First-principles data

LDA gives WMo2Al (Ama2) (+2.4% uniaxial strain along [001], other dimensions held) a calculated E_gap of 0.0 eV.
GGA-PBEsol predicts that Sr2ZrSnO6 (I4/m) (+1.6% uniaxial strain along [001]) has a calculated E_gap of 4.0 eV.
HSEsol predicts that TlPbI3 (Cmcm) (+3% shear strain between [001] and [100]) has a calculated E_gap of 2.8 eV. In the lab, unstrained TlPbI3 (Cmcm) shows a band gap of 2.25 eV (single crystal).
PBEsol+D3 gives Si3Sb4 (P31c) a calculated E_gap of 0.0 eV.
GW (G0W0 from PBE) gives ScGaO3 (P63/mmc) a calculated E_gap of 4.7 eV.
SCAN gives Sn2GeC (Pmm2) a calculated E_gap of 0.0 eV.
HSE03 gives GaN (P-6m2) a calculated E_gap of 2.1 eV. In the lab, GaN (P63mc) shows a band gap of 3.39 eV (300 K).
r²SCAN predicts that Ta2Si4C5 (R-3m) (at 3 GPa) has a calculated E_gap of 0.0 eV.
GGA-PBEsol gives RuFeAl2 (P4/mmm) (at 6 GPa) a calculated E_gap of 0.0 eV.
GW (G0W0 from PBEsol) gives sphalerite (zinc sulphide) (-2% uniaxial strain along [111]) a calculated E_gap of 3.3 eV. Measurements on unstrained ZnS (sphalerite, F-43m) find a band gap of 3.6 eV (at Γ).
GGA-PBEsol predicts that Ta3WO8 (P2/m) has a calculated E_gap of 0.0 eV.
GW (G0W0 from PBE) predicts that hexagonal La2O3 (P-3m1) has a calculated E_gap of 5.1 eV. As measured, it has a band gap of 5.4 eV (single crystal, optical absorption edge).
GW (G0W0 from LDA) gives Na2LiClBr2 (P3m1) (-3% biaxial strain in the (0001) plane) a calculated E_gap of 6.5 eV.
GGA-PBEsol predicts that TiMo3N4 (P2/m) (-2.4% biaxial strain in the (100) plane) has a calculated E_gap of 0.0 eV.
rev-vdW-DF2 gives B4N3As (P-6m2) a calculated E_gap of 0.3 eV.
HSE06@PBE gives MoO3-II (P21/m) (+1% uniaxial strain along [010]) a calculated E_gap of 3.3 eV. When unstrained MoO3 (orthorhombic alpha-MoO3, Pnma) is measured, the band gap is 3.2 eV.
GGA-PBEsol predicts that SnSiO4 (F-43m) has a calculated E_gap of 2.6 eV.
HSE predicts that a 2D sheet of ZnWO4 (zinc tungstate) (+2% biaxial strain in its plane) has a calculated E_gap of 4.9 eV.
HSE06@PBE predicts that S (P3221) has a calculated E_gap of 2.9 eV. Experimentally, S (Fddd) has a band gap of 2.6 eV (300 K).
LDA gives CsKCrF6 (F-43m) (on the lattice of CsKMoF6) a calculated E_gap of 0.0 eV.
MS2 gives ScAlP2 (P3m1) (on the lattice of GaAlP2) a calculated E_gap of 1.7 eV.
LDA predicts that Na3RbF4 (Cmmm) has a calculated E_gap of 5.0 eV.
LDA gives a 2D sheet of InS (indium monosulfide) (-1% biaxial strain in its plane) a calculated E_gap of 1.9 eV.
PW91 predicts that ZrTaC2 (P4/mmm) has a calculated E_gap of 0.0 eV.
GGA-PBEsol predicts that Be2ZnF6 (C222) has a calculated E_gap of 6.0 eV.
r²SCAN predicts that MgMn4S6 (R-3) has a calculated E_gap of 0.0 eV.
GGA-PBE gives CsO (cesium peroxide) (Immm) (+3% uniaxial strain along [001]) a calculated E_gap of 1.6 eV.
GGA-PBE gives Fe2Co3Ag3 (P4mm) (+1.5% uniaxial strain along [001], other dimensions held) a calculated E_gap of 0.0 eV.
GGA-PBEsol gives InAl6P2Sb5 (R3m) (on the lattice of InGa6P2Sb5) a calculated E_gap of 0.0 eV.
LAK predicts that Re2S3Se (P3m1) has a calculated E_gap of 0.0 eV.
PBE+D3(BJ) gives HfVSe4 (P-3m1) (-2% biaxial strain in the (0001) plane) a calculated E_gap of 0.0 eV.
HSE06@PBE predicts that Sn3SiC4 (P-43m) (-0.5% biaxial strain in the (001) plane) has a calculated E_gap of 2.3 eV.